First-principles data

| Crystal | Symmetry | Case | Method | Remark | Result | expt. |
|---|---|---|---|---|---|---|
| CsPbBr3 | Cmcm | -2% uniaxial strain along [100] | r²SCAN | - | computed Eg (direct) 3.325 eV | - |
| Ba4CaTe5 | R-3m | +3% biaxial strain in the (0001) plane | r2SCANh | - | computed Eg (direct) 2.862 eV | - |
| Pb3CdSe2Te2 | R-3m | -0.75% biaxial strain in the (11-20) plane | LDA | - | computed Eg (direct) 0.742 eV | - |
| C₂H₄S₂ | No. 33 | +1.5% shear strain between [010] and [100] | HSE06+D3 | doubtful: the cell may not be fully relaxed | computed Eg (direct) 3.280 eV; strain energy Es 0.099 meV/atom | - |
| Ag₂CdGa₂S₈Zn₃ | No. 1 | - | vdW-DF-cx | - | computed Eg (direct) 1.623 eV | - |
| scheelite-type LuO₄V | No. 88 | +1% uniaxial strain along [110] | PBEsol | - | computed Eg (direct) 2.443 eV | unstrained LuO4V (I41/amd): band gap = 3.8 eV (single crystal) |
| Al₂Cu₃InSe₆ | No. 5 | - | r2SCAN0 | - | computed Eg (direct) 2.532 eV | - |
| As₂Ba₃O₈ | No. 166 | - | HSE12s | - | computed Eg (direct) 6.848 eV | - |
| CdAlInS2Te2 | C2 | - | HSE06@PBE | - | computed Eg (direct) 1.868 eV | - |
| Ca₂CdMgP₄Sr₂ | No. 8 | - | HSE06 | - | computed Eg (direct) 2.099 eV | - |
| AsO₆SbSr | No. 149 | +4.5% shear strain between [1-100] and [0001] | PBEsol | - | computed Eg (direct) 3.280 eV | - |
| LiNbIrIn | F-43m | - | HSE06 | - | computed Eg (direct) 1.635 eV; hole effective mass (harmonic mean over directions) 0.290 m0 | - |
| α-P₂Zn₃ | No. 137 | - | PBEsol+D3(BJ) | - | computed Eg (direct) 0.235 eV | band gap = 1.5 eV |
| AgCNO | No. 160 | - | GW (G0W0@PBE) | - | computed Eg (direct) 3.521 eV | - |
| RbNaAg2Se2 | C2/m | - | PBEsol | - | computed Eg (direct) 2.215 eV | - |
| Ag₄Cd₂GeS₈Sn | No. 6 | - | PBEsol | - | computed Eg (direct) 0.362 eV | - |
| GePdS | No. 29 | -0.75% biaxial strain in the (010) plane | HSE06 | - | computed Eg (direct) 1.070 eV; median photon energy of the optical transitions 3.122 eV; strain energy Es 1.757 meV/atom; average of the two in-plane principal stresses (tension taken as positive) -2.138 GPa | - |
| MgTe | F-43m | -1.5% uniaxial strain along [111] | TASK | - | computed Eg (direct) 4.636 eV | unstrained MgTe (zincblende, F-43m): band gap = 3.4 eV (direct, low temperature) |
| C₁₂H₂₈NiP₂Se₄ | No. 14 | at 1.5 GPa | r2SCAN-L | - | computed Eg (direct) 1.133 eV | - |
| β-CuCNS | R3m | +1.6% uniaxial strain along [11-20] | PBEsol | - | computed Eg (direct) 2.366 eV | CuCNS (rhombohedral beta-CuCNS, R3m): smallest direct gap = 3.84 eV (film, UV-vis absorption) |
| CN₆O | No. 62 | +2.25% biaxial strain in the (001) plane | r2SCAN0 | - | computed Eg (direct) 5.864 eV | - |
| Al₂S₄Te | No. 12 | +3% shear strain between [010] and [100] | r2SCAN+D3(BJ) | - | computed Eg (direct) 2.063 eV | - |
| AgCu₃Nb₄O₁₂ | No. 1 | at 2.5 GPa | DD-RSH-CAM | - | computed Eg (direct) 2.538 eV | - |
| C₇H₆As₂ | No. 4 | - | GW (G0W0@PBEsol) | - | computed Eg (direct) 3.519 eV | - |
| PtSe₆Sn₂ | No. 164 | - | M06-2X | - | computed Eg (direct) 3.679 eV | - |
| MgLi2SnSe4 | I-4 | - | PBEsol+SOC | - | computed Eg (direct) 1.662 eV | MgLi2SnSe4 (orthorhombic diamond-like, Pmn21): band gap = 2.62 eV (powder, 300 K, UV-vis-NIR diffuse reflectance) |
| Al₂C₆Cl₁₀N₂S₄ | No. 2 | at 1.5 GPa | DD-RSH-CAM | - | computed Eg (direct) 2.295 eV | - |
| CTe₂ | No. 60 | at 0.5 GPa | evGW0@r2SCAN | - | computed Eg (direct) 1.851 eV | - |
| wurtzite SiGe | P63mc | - | HSE06@PBE | - | computed Eg (direct) 1.070 eV | - |
| MoO₃ | No. 63 | +1.6% biaxial strain in the (100) plane, other dimensions held | HSE06 | - | computed Eg (direct) 1.908 eV | MoO3 (orthorhombic alpha-MoO3, Pnma): smallest direct gap = 3.2 eV (nanostructure, diffuse reflectance spectroscopy) |
| C₁₀H₁₀Cl₂ZnN₆O₂ | No. 2 | - | GW (G0W0@PBE) | - | computed Eg (direct) 5.216 eV | - |
| CCl₂Lu₂ | No. 166 | +1% uniaxial strain along [1-100] | r2SCAN+D3(BJ) | - | computed Eg (direct) 1.322 eV | - |